DFT results

When hexagonal potassium antimonide is calculated with PBEsol, the elastic modulus C33 is 28.94 GPa, the elastic modulus C44 is 4.93 GPa, the Poisson's ratio (Voigt–Reuss–Hill average) is 0.277, the longitudinal sound velocity vl (polycrystalline) is 3.054 km s⁻¹, the transverse sound velocity vt of the polycrystalline aggregate is 1.697 km s⁻¹ and the θD from elastic constants is 161.9 K.
When hexagonal TiZr2NbN4 (P-6m2) is calculated with r2SCAN, the elastic modulus C33 is 583.6 GPa, the elastic modulus C44 is 104.1 GPa, the Poisson's ratio (Voigt–Reuss–Hill average) is 0.274, the longitudinal sound velocity vl (polycrystalline) is 8.177 km s⁻¹, the transverse sound velocity vt of the polycrystalline aggregate is 4.561 km s⁻¹ and the θD from elastic constants is 679.0 K.
We ran PBEsol on alpha-rhombohedral boron and found that its elastic modulus C33 is 611.5 GPa, its elastic modulus C44 is 205.8 GPa, its Poisson's ratio (Voigt–Reuss–Hill average) is 0.144, its longitudinal sound velocity vl (polycrystalline) is 13.99 km s⁻¹, its transverse sound velocity vt of the polycrystalline aggregate is 9.022 km s⁻¹ and its θD from elastic constants is 1530 K. Experimentally, B (phase not stated) has a Poisson's ratio of 0.21, a longitudinal speed of sound of 13.9 km/s and a transverse speed of sound of 9 km/s. Experimentally, B (β-rhombohedral, R-3m) has a Debye temperature of 1300 K (0 K).
We ran r2SCAN on tetragonal Hf2ZrTaN4 (I-4m2) and found that its elastic modulus C33 is 636.1 GPa, its elastic modulus C44 is 112.7 GPa, its Poisson's ratio (Voigt–Reuss–Hill average) is 0.271, its longitudinal sound velocity vl (polycrystalline) is 6.365 km s⁻¹, its transverse sound velocity vt of the polycrystalline aggregate is 3.568 km s⁻¹ and its θD from elastic constants is 524.8 K.
We ran PBEsol on tetragonal ordered Ga0.5Al0.5N (P4/mmm) and found that its elastic modulus C33 is 398.0 GPa, its elastic modulus C44 is 253.1 GPa, its Poisson's ratio (Voigt–Reuss–Hill average) is 0.204, its longitudinal sound velocity vl (polycrystalline) is 9.201 km s⁻¹, its transverse sound velocity vt of the polycrystalline aggregate is 5.608 km s⁻¹ and its θD from elastic constants is 890.3 K.
When trigonal BeZnS2 (P3m1) (+3% biaxial strain in the (0001) plane) is calculated with PBEsol, the elastic modulus C33 is 171.9 GPa, the elastic modulus C44 is 37.80 GPa, the strain energy per atom is 14.96 meV per atom, the mean in-plane stress σ∥ (positive = tensile) is 4.754 GPa, the Poisson's ratio (Voigt–Reuss–Hill average) is 0.257 and the longitudinal sound velocity vl (polycrystalline) is 6.212 km s⁻¹.
When ferroelectric LiTaO3 (R3c) is calculated with PBEsol, the elastic modulus C33 is 275.1 GPa, the elastic modulus C44 is 97.55 GPa, the Poisson's ratio (Voigt–Reuss–Hill average) is 0.216, the longitudinal sound velocity vl (polycrystalline) is 5.825 km s⁻¹, the transverse sound velocity vt of the polycrystalline aggregate is 3.505 km s⁻¹ and the θD from elastic constants is 526.6 K. When it is measured, the C33 is 278.1 GPa (single crystal, 298 K, constant field), the C44 is 96.8 GPa (single crystal, 298 K, constant field), the Poisson's ratio is 0.207 (trigonal, 298 K, Hill average of single-crystal elastic constants), the longitudinal speed of sound is 6.19 km/s, the transverse speed of sound is 3.514 km/s (trigonal, 298 K, Hill average of single-crystal elastic constants) and the Debye temperature is 452 K (single crystal, diffraction).
When trigonal GaIn2P3 (P3m1) is calculated with PBEsol, the elastic modulus C33 is 140.8 GPa, the elastic modulus C44 is 32.27 GPa, the Poisson's ratio (Voigt–Reuss–Hill average) is 0.279, the Vickers hardness predicted by an empirical model is 5.521 GPa, the longitudinal sound velocity vl (polycrystalline) is 5.096 km s⁻¹ and the transverse sound velocity vt of the polycrystalline aggregate is 2.820 km s⁻¹.
We ran PBEsol on tetragonal TiTa2NbGe4 (I-4m2) and found that its elastic modulus C33 is 366.9 GPa, its elastic modulus C44 is 25.63 GPa, its Poisson's ratio (Voigt–Reuss–Hill average) is 0.326, its longitudinal sound velocity vl (polycrystalline) is 4.950 km s⁻¹, its transverse sound velocity vt of the polycrystalline aggregate is 2.518 km s⁻¹ and its θD from elastic constants is 324.3 K.
When MgZnSe2 (P-4m2) is calculated with PBEsol, the elastic modulus C33 is 73.71 GPa, the elastic modulus C44 is 26.23 GPa, the Poisson's ratio (Voigt–Reuss–Hill average) is 0.341, the longitudinal sound velocity vl (polycrystalline) is 4.399 km s⁻¹, the transverse sound velocity vt of the polycrystalline aggregate is 2.163 km s⁻¹ and the θD from elastic constants is 249.8 K.
We ran PBEsol on Ba2NH (R-3m) (-1% biaxial strain in the (0001) plane) and found that its elastic modulus C33 is 59.73 GPa, its elastic modulus C44 is 19.72 GPa, its strain energy per atom is 1.411 meV per atom, its mean in-plane stress σ∥ (positive = tensile) is -0.878 GPa, its Poisson's ratio (Voigt–Reuss–Hill average) is 0.264 and its longitudinal sound velocity vl (polycrystalline) is 3.587 km s⁻¹.
We ran PBE on alpha-nickel monosulfide (P6_3/mmc) and found that its elastic modulus C33 is 210.9 GPa, its elastic modulus C44 is 13.48 GPa, its Poisson's ratio (Voigt–Reuss–Hill average) is 0.421, its longitudinal sound velocity vl (polycrystalline) is 5.480 km s⁻¹, its transverse sound velocity vt of the polycrystalline aggregate is 2.027 km s⁻¹ and its θD from elastic constants is 287.9 K. Experiment gives it a Debye temperature of 373 K (calorimetric, low-temperature heat capacity).
We ran PBEsol on tetragonal CaRu2Ge2 (I4/mmm) and found that its elastic modulus C33 is 163.3 GPa, its elastic modulus C44 is 49.65 GPa, its Poisson's ratio (Voigt–Reuss–Hill average) is 0.306, its longitudinal sound velocity vl (polycrystalline) is 5.067 km s⁻¹, its transverse sound velocity vt of the polycrystalline aggregate is 2.679 km s⁻¹ and its θD from elastic constants is 341.9 K.
We ran PBEsol on hcp Mg (P63/mmc) (at 1 GPa) and found that its elastic modulus C33 is 76.73 GPa, its elastic modulus C44 is 20.26 GPa, its Poisson's ratio (Voigt–Reuss–Hill average) is 0.279, its longitudinal sound velocity vl (polycrystalline) is 6.211 km s⁻¹, its transverse sound velocity vt of the polycrystalline aggregate is 3.439 km s⁻¹ and its θD from elastic constants is 407.6 K. In experiments on Mg (P63/mmc) at ambient pressure, the C33 is 61.7 GPa (single crystal, 298 K, adiabatic, ultrasonic pulse), the Poisson's ratio is 0.28 (polycrystal, 293 K), the longitudinal speed of sound is 5.77 km/s (drawn, annealed), the transverse speed of sound is 3.08 km/s and the Debye temperature is 400 K (calorimetric, low-temperature limit). In experiments on Mg (hcp, P63/mmc) at ambient pressure, the C44 is 16.39 GPa (single crystal, 298 K).
When layered LiRhO2 (R-3m) is calculated with PBEsol, the elastic modulus C33 is 162.1 GPa, the elastic modulus C44 is 35.11 GPa, the Poisson's ratio (Voigt–Reuss–Hill average) is 0.328, the longitudinal sound velocity vl (polycrystalline) is 5.610 km s⁻¹, the transverse sound velocity vt of the polycrystalline aggregate is 2.842 km s⁻¹ and the θD from elastic constants is 450.3 K.
We ran PBEsol on D022 NbAl3 (I4/mmm) and found that its elastic modulus C33 is 284.8 GPa, its elastic modulus C44 is 110.2 GPa, its Poisson's ratio (Voigt–Reuss–Hill average) is 0.176, its longitudinal sound velocity vl (polycrystalline) is 7.814 km s⁻¹, its transverse sound velocity vt of the polycrystalline aggregate is 4.901 km s⁻¹ and its θD from elastic constants is 642.3 K.